Simulation summary

formula & space group & case & experiment & functional & remark & V/N [Å³ per atom] \\
\hline
Mg2Cd3STe4 & Cm & - & - & PET-MAD-S 1.6 (machine-learned potential) & - & 32.2 \\
RuCo3Si4 & R3 & - & - & DFT-LDA & - & 11.0 \\
YLuSi2O7 & C2 & +2% uniaxial strain along [001] & - & DFT (PBE) & - & 13.2 \\
fluorite CdF2 & Fm-3m & - & volume = 13.03 Å³/atom (diffraction) & r2SCAN meta-GGA & - & 13.0 \\
CsOs2O6 & Fd-3m & -1.5% biaxial strain in the (001) plane & - & PET-OMAD-S (machine-learned potential) & - & 14.2 \\
In4P2AsSb & Pmm2 & +2.25% uniaxial strain along [010] & - & r2SCAN+rVV10 & - & 28.5 \\
BAlAsBi & P3m1 & - & - & DFT (PBE) & - & 22.5 \\
1T-TaSe2 & - & - & TaSe2 (P63/mmc): volume = 21.75 Å³/atom (diffraction) & r2SCAN+rVV10 & - & 22.3 \\
BaPbHf2O6 & Amm2 & - & - & DFT (PBEsol) & - & 14.2 \\
MgH2MoO5 & P-1 & +1% strain applied along the [001] axis & unstrained MgH2MoO5 (P-1): volume = 11.79 Å³/atom (diffraction) & DFT (PBE) & - & 12.3 \\
ZnAl & Cm & (001) biaxial strain, ε = -0.5% & - & MACE-MPA-0 (machine-learned potential) & - & 16.0 \\
GaNbS2Se2 & P3m1 & - & - & PBE+D3(BJ) & - & 19.5 \\
InGa2Al3As6 & Pm & - & - & r2SCAN meta-GGA & - & 23.7 \\
InGaPAs & P3m1 & - & - & DFT-LDA & - & 23.5 \\
Mg2ZnO3 & P3m1 & -1.6% biaxial strain in the (0001) plane & - & rigid-ion Morse (force field) & - & 11.8 \\
LaHg2 & P6/mmm & - & volume = 25.83 Å³/atom (diffraction) & DFT-LDA & - & 24.5 \\
TiCo6Ge6 & P6/mmm & -1.5% biaxial strain in the (0001) plane & - & DFT (PBEsol) & - & 12.3 \\
alpha-quartz SiO2 & P3221 & +1% biaxial strain in the (0001) plane & unstrained SiO2 (P3221): volume = 12.56 Å³/atom (298 K, diffraction) & DFT-LDA & - & 12.0 \\
WAl2 & Fm-3m & - & - & revPBE & - & 19.3 \\
W2MoReTe8 & Pm & (001) biaxial strain, ε = -1.6% & - & PBE+D3(BJ) & - & 24.3 \\
WCu & Pmma & - & - & SevenNet-l3i5 (machine-learned potential) & - & 13.9 \\
HfO2 & P42/nmc & - & HfO2 (P21/c): volume = 11.53 Å³/atom (diffraction) & DFT-LDA & - & 10.5 \\
Cu3PSb & Pmm2 & - & - & DFT (PBE) & - & 17.5 \\
zinc-blende InP & F-43m & - & volume = 25.03 Å³/atom (diffraction) & DFT (PBE) & - & 26.5 \\
In5GaAlN7 & R3m & - & - & MACE-MPA-0 (machine-learned potential) & - & 14.7 \\
B1 CdO & - & - & volume = 12.95 Å³/atom (diffraction) & PBE+U & - & 13.4 \\
Ag2Ni3SbO8 & R-3m & under 8 GPa pressure & - & DFT (PBEsol) & - & 10.8 \\
NaLiC2 & C2/c & (001) biaxial strain, ε = +0.75% & - & DFT (PBE) & - & 15.2 \\
BaSrTi2O6 & Cm & +0.5% uniaxial strain along [100] & - & rigid-ion Morse (force field) & doubtful & 12.5 \\
Sn4CuAu3 & P-3m1 & (0001) biaxial strain, ε = +2% & - & rSCAN & - & 22.4 \\
Cs2LuTa2O8 & P4/mmm & - & - & SevenNet-0 (machine-learned potential) & - & 17.7 \\
Lu3Mn3Ga2Si & P-6 & -1% biaxial strain in the (0001) plane & unstrained Lu3Mn3Ga2Si (P-62m): volume = 18.78 Å³/atom (diffraction) & PET-OMat-S (machine-learned potential) & - & 18.1 \\